Calculated properties

Within PBEsol, GaAl2BAs4 in R3m is found to have an average volume per atom of 20.5 Å³ per atom.
Within PET-OMat-S (machine-learned potential), Lu2PtAg in P4/mmm is found to have an average volume per atom of 21.4 Å³ per atom.
YSn3Sb4 in Pm-3m was studied in r²SCAN, where its formation enthalpy equals -0.25 eV/atom.
Within HSEsol, YScAu in I4mm is found to have a density of states N(E) averaged over approximately EF ± 0.2 eV of 0.617 states/eV per atom and an average electron speed at the Fermi level of 3.970 10⁵ m/s.
Within MACE-MPA-0 (machine-learned potential), Sc2IrPd in P4/mmm is found to have an average volume per atom of 17.5 Å³ per atom.
Within PBEsol, TaAl in P213 (on the lattice of TaSn) is found to have a density of states N(E) averaged over approximately EF ± 0.2 eV of 0.924 states/eV per atom.
Zr4Pt2CN in P-3m1 was studied in r²SCAN+SOC, where its formation enthalpy equals -1.11 eV/atom.
Within LDA+U, BaCoS2O8 in C2/m is found to have a computed bandgap of 2.90 eV.
Within r²SCAN, Hg3Se2Te in P3m1 is found to have a frequency of the lowest Γ-point optical mode (negative values denote imaginary frequencies) of 16.77 cm-1.
Within r²SCAN, NiGe in Pm-3m is found to have an average volume per atom of 12.7 Å³ per atom. As measured, NiGe (Pnma) has a volume of 13.40 Å³/atom (diffraction).
Within rVV10, BiSb3S4Te2 in Cm (-1% uniaxial strain along [010]) (remark: without LO-TO splitting) is found to have a maximum zone-center phonon frequency (no LO-TO splitting) of 238 cm-1.
YTiAg4 in Cmmm was studied in PBEsol, where its formation enthalpy equals -0.13 eV/atom.
CuInTe2 in I-42d (under biaxial strain of -1.5% in the (110) plane) was studied in PBEsol+D3, where its average volume per atom equals 28.1 Å³ per atom. In the lab, unstrained CuInTe2 (I-42d) shows a volume of 29.33 Å³/atom (diffraction).
CaAg2 in Imma (under biaxial strain of -1.5% in the (010) plane) was studied in PBEsol (remark: without LO-TO splitting), where its maximum zone-center phonon frequency (no LO-TO splitting) equals 190 cm-1.
Within WC, BaHSI in P63mc (remark: doubtful) is found to have an orientationally averaged effective hole mass (harmonic average) of 2.496 m₀.
Within CAM-B3LYP, Sr2LaTaO6 in R-3 is found to have a computed Eg^dir of 8.580 eV, a Voigt–Reuss–Hill shear modulus of 54.63 GPa, an E_Hill of 143.9 GPa, an elastic constant C11 of 238.1 GPa, an elastic constant C12 of 109.5 GPa and an elastic constant C13 of 74.97 GPa.